First-principles data

With PBE, we obtain for LaCu2InO4 [C2/m] (+2% biaxial strain in the (001) plane) a lattice parameter a of 11.93 Å, a b-axis lattice constant of 3.716 Å, a unit cell dimension c of 6.147 Å, a ρ of 5.552 g/cm3, a mean distance to the closest neighbouring atom of 1.958 Å and a distance from indium to the closest atom in its first coordination shell of 2.191 Å.
Calculations on an ultrathin sheet of AlBCO with PBEsol yield a lattice parameter a of 2.823 Å, a mean distance to the closest neighbouring atom of 1.707 Å and a vertical height h between the lowest and highest atoms of 2.794 Å.
With PBE, we obtain for Ti₃Pt₃Ge₂Si [P3m1, trigonal] ((0001) in-plane biaxial strain of +0.5%) a lattice parameter a of 4.233 Å, a unit cell dimension c of 10.29 Å, a ρ of 9.381 g/cm3, a mean distance to the closest neighbouring atom of 2.563 Å, a distance from platinum to the closest atom in its first coordination shell of 2.525 Å and a maximum first-shell bond length around platinum of 2.620 Å.
In the lab, Sb2O3 (Fd-3m) shows a = 11.152 Å (senarmontite, cubic, 299 K) and a density of 5.58 g/cm³ (senarmontite). Calculations on Sb2O3 [Fd-3m] with r2SCAN+D3(BJ) yield a lattice parameter a of 11.06 Å and a ρ of 5.726 g/cm3.
With PBEsol, we obtain for MgZnSe₂ [R3m, rhombohedral] (6 GPa) a lattice parameter a of 3.960 Å, a unit cell dimension c of 19.58 Å, a ρ of 4.638 g/cm3, a mean distance to the closest neighbouring atom of 2.406 Å, a distance from selenium to the closest atom in its first coordination shell of 2.379 Å and a maximum first-shell bond length around selenium of 2.492 Å.
With PBEsol, we obtain for TiMoN₂ [Pmm2, orthorhombic] a lattice parameter a of 2.752 Å, a b-axis lattice constant of 2.845 Å, a unit cell dimension c of 4.910 Å, a ρ of 7.423 g/cm3, a mean distance to the closest neighbouring atom of 2.130 Å and a distance from nitrogen to the closest atom in its first coordination shell of 2.130 Å.
With PBE, we obtain for W₅MoN₆ [P6̄m2, hexagonal] a lattice parameter a of 2.870 Å, a unit cell dimension c of 17.42 Å, a ρ of 14.69 g/cm3, a mean distance to the closest neighbouring atom of 2.190 Å, a distance from tungsten to the closest atom in its first coordination shell of 2.158 Å and a maximum first-shell bond length around tungsten of 2.213 Å.
Calculations on Hf₂Zr₂AuCu [C2/m, monoclinic] ((010) in-plane biaxial strain of -3%) with PBEsol yield a lattice parameter a of 11.33 Å, a b-axis lattice constant of 3.313 Å, a unit cell dimension c of 6.228 Å, a ρ of 11.80 g/cm3, a mean distance to the closest neighbouring atom of 2.838 Å and a distance from zirconium to the closest atom in its first coordination shell of 2.821 Å.
Calculations on Cs₂CaSnBr₆ [P4/mmm, tetragonal] (0.5 GPa) with PBE yield a lattice parameter a of 5.798 Å, a unit cell dimension c of 11.60 Å, a ρ of 3.851 g/cm3, a mean distance to the closest neighbouring atom of 3.119 Å, a distance from tin to the closest atom in its first coordination shell of 2.899 Å and a maximum first-shell bond length around tin of 2.949 Å.
Experimentally, unstrained AlPO4 (P3121) has a = 4.946, c = 10.953 Å (diffraction). Experimentally, unstrained AlPO4 (berlinite, P3121) has a density of 2.56 g/cm³. Calculations on berlinite (AlPO₄) [P3₁21, trigonal] ((112̄0) in-plane biaxial strain of -0.8%) with r2SCAN yield a lattice parameter a of 4.925 Å, a unit cell dimension c of 10.88 Å, a ρ of 2.644 g/cm3, a distance from aluminum to the closest atom in its first coordination shell of 1.734 Å and a maximum first-shell bond length around aluminum of 1.742 Å.
With PBE, we obtain for Nb₄SiCN₂ [C2/m, monoclinic] ((001) in-plane biaxial strain of +1.5%) a lattice parameter a of 10.48 Å, a b-axis lattice constant of 3.140 Å, a unit cell dimension c of 6.861 Å, a ρ of 6.557 g/cm3, a mean distance to the closest neighbouring atom of 2.207 Å and a distance from carbon to the closest atom in its first coordination shell of 2.113 Å.
Measurements on ScMn6Ge6 (P6/mmm) find a = 5.161, c = 8.076 Å (300 K, neutron powder diffraction). With PBE, we obtain for ScMn₆Ge₆ [P6/mmm, hexagonal] a lattice parameter a of 5.123 Å, a unit cell dimension c of 8.101 Å, a ρ of 7.308 g/cm3 and a mean distance to the closest neighbouring atom of 2.540 Å.
Calculations on CdMg4S4Te [R3m] (-2% biaxial strain in the (0001) plane) with PBE yield a lattice parameter a of 4.074 Å, a unit cell dimension c of 51.85 Å, a ρ of 3.111 g/cm3, a mean distance to the closest neighbouring atom of 2.505 Å, a distance from tellurium to the closest atom in its first coordination shell of 2.754 Å and a maximum first-shell bond length around tellurium of 2.806 Å.
With r2SCAN, we obtain for Sn₆SiC₅ [Cm, monoclinic] (2 GPa) a lattice parameter a of 13.80 Å, a b-axis lattice constant of 3.182 Å, a unit cell dimension c of 10.81 Å, a ρ of 6.482 g/cm3, a mean distance to the closest neighbouring atom of 2.011 Å and a distance from tin to the closest atom in its first coordination shell of 2.117 Å.
Calculations on SrHfSb₂Te₂ [P4mm, tetragonal] with PBEsol yield a lattice parameter a of 4.225 Å, a unit cell dimension c of 9.280 Å, a ρ of 7.668 g/cm3, a mean distance to the closest neighbouring atom of 3.044 Å, a distance from strontium to the closest atom in its first coordination shell of 3.252 Å and a maximum first-shell bond length around strontium of 3.514 Å.
With r2SCAN, we obtain for ZnSnN₂ [R3m, rhombohedral] ((0001) in-plane biaxial strain of +2%) a lattice parameter a of 3.459 Å, a unit cell dimension c of 16.23 Å, a ρ of 6.284 g/cm3, a mean distance to the closest neighbouring atom of 2.052 Å, a distance from zinc to the closest atom in its first coordination shell of 2.063 Å and a maximum first-shell bond length around zinc of 2.104 Å.
With PBE+D3(BJ), we obtain for HfF₂I₂ [Cmmm, orthorhombic] (0.5 GPa) a lattice parameter a of 4.130 Å, a b-axis lattice constant of 17.75 Å, a unit cell dimension c of 4.124 Å, a ρ of 5.166 g/cm3, a mean distance to the closest neighbouring atom of 2.329 Å and a distance from fluorine to the closest atom in its first coordination shell of 2.062 Å.
Calculations on Ca₂Co₇P₄ [Pmn2₁, orthorhombic] with PBE yield a lattice parameter a of 3.638 Å, a b-axis lattice constant of 9.112 Å and a unit cell dimension c of 10.25 Å.
With r2SCAN, we obtain for In₂TeS [Ima2, orthorhombic] a lattice parameter a of 6.849 Å, a b-axis lattice constant of 8.377 Å, a unit cell dimension c of 8.313 Å, a ρ of 5.421 g/cm3 and a mean distance to the closest neighbouring atom of 2.811 Å.
Experimentally, HfSi (Pnma) has a = 6.889, b = 3.772, c = 5.223 Å (diffraction, on the paper's own axes) and a density of 10.27 g/cm³ (FeB type). With LDA, we obtain for FeB-type HfSi [Pnma, orthorhombic] a lattice parameter a of 6.785 Å, a b-axis lattice constant of 3.734 Å, a unit cell dimension c of 5.173 Å, a ρ of 10.47 g/cm3, a mean distance to the closest neighbouring atom of 2.553 Å and a distance from silicon to the closest atom in its first coordination shell of 2.438 Å.
With PBE+U, we obtain for ScCr₃ZnO₈ [P6₃mc, hexagonal] a lattice parameter a of 5.925 Å and a unit cell dimension c of 9.590 Å.
With PBE, we obtain for TbFe8Al4 [I4/mmm] a lattice parameter a of 8.497 Å and a unit cell dimension c of 4.939 Å.
Calculations on SnGeSb₄Se₈ [Cm, monoclinic] with PBEsol yield a lattice parameter a of 12.76 Å, a b-axis lattice constant of 5.672 Å, a unit cell dimension c of 11.46 Å, a ρ of 5.785 g/cm3, a mean distance to the closest neighbouring atom of 2.680 Å and a β angle of the conventional unit cell of 114.9 deg.
In the lab, Na2In2GeS6 (Cc) shows a = 12.165, b = 7.821, c = 12.236 Å (single crystal, 293 K, single-crystal X-ray diffraction, on the paper's own axes). In the lab, unstrained Na2In2GeS6 (monoclinic, Cc) shows a density of 3.255 g/cm³ (from X-ray cell). Calculations on Na2In2GeS6 [Cc] (+2.25% uniaxial strain along [100]) with PBE yield a lattice parameter a of 12.54 Å, a b-axis lattice constant of 7.931 Å, a unit cell dimension c of 12.51 Å, a ρ of 3.049 g/cm3, a mean distance to the closest neighbouring atom of 2.431 Å and a distance from sodium to the closest atom in its first coordination shell of 2.793 Å.
With PBEsol, we obtain for La4O3S3 [P2/m] (at 3 GPa) a lattice parameter a of 6.529 Å, a b-axis lattice constant of 3.873 Å, a unit cell dimension c of 8.095 Å, a ρ of 5.721 g/cm3, a mean distance to the closest neighbouring atom of 2.521 Å and a distance from sulfur to the closest atom in its first coordination shell of 2.676 Å.
With r2SCAN, we obtain for In₆AlGaTe₈ [Amm2, orthorhombic] a lattice parameter a of 12.23 Å, a b-axis lattice constant of 12.31 Å, a unit cell dimension c of 7.002 Å, a ρ of 5.690 g/cm3 and a mean distance to the closest neighbouring atom of 2.842 Å.
With PBE, we obtain for Mn₂Al₃Si₂ [Pnma, orthorhombic] a lattice parameter a of 7.640 Å, a b-axis lattice constant of 4.145 Å and a unit cell dimension c of 11.91 Å.
With PBEsol, we obtain for InGa2Al3N6 [P3m1] a lattice parameter a of 3.199 Å, a unit cell dimension c of 15.64 Å, a ρ of 5.022 g/cm3, a mean distance to the closest neighbouring atom of 1.926 Å, a distance from aluminum to the closest atom in its first coordination shell of 1.892 Å and a maximum first-shell bond length around aluminum of 1.934 Å.
Calculations on Ni₄GeSi₃ [R3, rhombohedral] ((0001) in-plane biaxial strain of +3%) with PBEsol yield a lattice parameter a of 6.554 Å, a unit cell dimension c of 7.638 Å, a ρ of 6.867 g/cm3, a mean distance to the closest neighbouring atom of 2.373 Å, a distance from silicon to the closest atom in its first coordination shell of 2.370 Å and a maximum first-shell bond length around silicon of 2.867 Å.
Calculations on MoReSn₂S₈ [Pmm2, orthorhombic] (uniaxial strain ∥ [001]: -0.5%) with rev-vdW-DF2 yield a lattice parameter a of 3.324 Å, a b-axis lattice constant of 11.96 Å, a unit cell dimension c of 6.236 Å, a ρ of 5.199 g/cm3, a mean distance to the closest neighbouring atom of 2.444 Å and a distance from rhenium to the closest atom in its first coordination shell of 2.388 Å.
Calculations on CoNi₂As₃ [Cmc2₁, orthorhombic] with PBE yield a lattice parameter a of 10.85 Å, a b-axis lattice constant of 6.155 Å and a unit cell dimension c of 5.086 Å.
Measurements on TaCo3 (α, Cu3Au type, Pm-3m) at ambient pressure find a density of 12.25 g/cm³ (X-ray density, metastable phase, X-ray diffraction). Measurements on TaCo3 (R-3m) at ambient pressure find a = 5.186, c = 18.87 Å (diffraction). With PBEsol, we obtain for TaCo₃ [R3̄m, rhombohedral] (5 GPa) a lattice parameter a of 5.059 Å, a unit cell dimension c of 18.40 Å, a ρ of 13.11 g/cm3, a mean distance to the closest neighbouring atom of 2.444 Å and a minimum nearest-neighbour distance for Co of 2.387 Å.